First-principles data

According to r2SCAN, Rb2HgPdF6 [P4/mbm, No. 127] has a heat of formation of -2.15 eV per atom.
According to r2SCAN, LiNb2O4 [Pnnm] has an atomic volume of 11.2 Å3/atom.
According to r2SCAN+rVV10, SiP2 [R-3m] has an atomic volume of 17.0 Å3/atom. In the lab, SiP2 (Pa-3) shows a volume of 15.28 Å³/atom (diffraction).
According to r2SCAN, K3MoF6 [Fm-3m, No. 225] (remark: the magnetic order is undecided) has a magnetization M of 0.00 μB/atom.
According to AFQMC on the volume (with the RPA's size correction and r2SCAN's curve), Sr2AlSbO6 [Fm-3m, No. 225] has a volume from auxiliary-field quantum Monte Carlo of 11.71 Å3/atom and a B_AFQMC of 179 GPa.
At the r2SCAN level, Ta3CAs [Cmcm] shows a heat of formation of -0.56 eV per atom.
At the r2SCAN+rVV10 level, Ca2CuO2Cl2 [I4/mmm] shows an atomic volume of 15.7 Å3/atom. Measurements on Ca2CuO2Cl2 (I4/mmm) find a volume of 15.99 Å³/atom (diffraction).
At the r2SCAN+U level, NaVF3 [P6322, No. 182] shows a magnetization M of 0.00 μB/atom.
According to r2SCAN, CaLu3HfN5 [Cm, No. 8] has a bulk modulus B0 of 179 GPa.
At the r2SCAN+U level, CoF3 [I41/amd] shows a calculated direct band gap of 2.02 eV.
According to r2SCAN, PrFe2P2 [I4/mmm, No. 139] has a heat of formation of -0.87 eV per atom.
According to HSE06, SrBiO2Br [Cmcm, No. 63] has a calculated direct band gap of 4.56 eV and a bandgap calculated with spin–orbit coupling (SOC) of 4.07 eV.